First-principles data

| Crystal | Space group | Theory | Volume [Å³/atom] | observed |
|---|---|---|---|---|
| La2Zn6Pb3Si | P-6m2 | r2SCAN | 23 | - |
| GeSiO4 | Cmmm | rigid-ion Morse (force field) | 9 | - |
| zincblende boron nitride | - | PBEsol | 6 | volume 5.91 Å³/atom (diffraction) |
| CSiO4 | C2221 | MACE-MPA-0 (machine-learned potential) | 11 | - |
| AlInB6P4Sb4 | Cm | PET-OMat-S (machine-learned potential) | 18 | - |
| Mg4ZnCd2O7 | Cm | r2SCAN+rVV10 | 10 | - |
| MgZnF4 | P-421m | PBEsol | 11 | - |
| Zn4SeS3 | P-43m | PBEsol+D3(BJ) | 20 | - |
| AlGaSb2 | P-4m2 | LAK | 31 | - |
| SnGe3Se4 | Pm-3m | r2SCAN | 24 | - |
| HfTiCl8 | P-1 | rev-vdW-DF2 | 26 | - |
| SnPb3S4 | Pm-3m | r2SCAN | 26 | - |
| WZrSi2 | Pmc21 | PET-OMAD-S (machine-learned potential) | 15 | - |
| In2GeSiO7 | Cm | SevenNet-0+D3(BJ) (machine-learned potential) | 13 | - |
| HfZr3Nb2C3N3 | Pm | PBEsol | 12 | - |
| GaAl2P2As | Imm2 | PBEsol | 21 | - |
| In2Al2As3N | P3m1 | PBEsol | 22 | - |
| Mg6TeSeO12 | R-3 | PBEsol | 11 | - |
| MnPtNi6 | P4/mmm | PBE | 12 | - |
| Al5AsSbP3 | Pm | PBEsol | 23 | - |
| ThSc | P4/mmm | PBEsol | 27 | - |
| scheelite-type rubidium pertechnetate | - | PBEsol | 18 | volume 18.70 Å³/atom (diffraction) |
| Sc3AlO6 | R3 | PBE | 11 | - |
| Ga3Sb2P | Imm2 | r2SCAN | 26 | - |